| Compound | Symmetry | lab value | Theory | Result |
|---|---|---|---|---|
| Ba₄Pt₂Au intermetallic | I4̄2d, #122 | - | r2SCAN | visible light transmission (VLT) through a 10 nm film 65 %; width of the energy range where the principal components of Re ε differ in sign 0.00 eV; mean imaginary part of the interband dielectric function from 800 to 2500 nm 25 |
| BaSbO₃ | R3̄, #148 | BaSbO3 (breathing-distorted cubic perovskite, Fm-3m): smallest direct gap 2.54 eV (powder, 300 K, diffuse reflectance spectroscopy) | HSE06 | computed bandgap energy 1.54 eV |
| YRhAg intermetallic | P6₃/mmc, #194 | - | r2SCAN | D(EF) 0.52 per eV per atom |
| AuSeBr | Pnma, #62 | - | r2SCAN+rVV10 | effective mass of electrons 0.58 m0 |
| PtSn₄ intermetallic | Ccce, #68 | - | r2SCAN | real part of the dielectric function at 633 nm -7.4; imaginary relative permittivity (2nk) at 633 nm 35 |
| Ba₂MgGa₂P₄ (barium magnesium gallium phosphide) | C2/m, #12 | - | r2SCAN | electron effective mass along the b axis 0.24 m0; me* (15° from [100]) 0.55 m0; electron effective mass at 15° from c* 2.0 m0 |
| VCo₅ intermetallic | Cmmm, #65 | - | r2SCAN | width of the energy range where the principal components of Re ε differ in sign 0.00 eV; mean imaginary part of the interband dielectric function from 800 to 2500 nm 48 |
| C28H28O2P2 | P-1 | - | r2SCAN+rVV10 shifted to the HSE06 gap | absorption threshold for vertical transitions at α = 1 μm⁻¹ 5.07 eV; computed excess of the optical onset over the energy gap 0.01 eV; absorption threshold for vertical transitions at α = 10 μm⁻¹ 5.21 eV; α_dir(589 nm) 0.00 per μm; photovoltaic efficiency limit of a 0.5 μm film from direct optical transitions 0.0 % |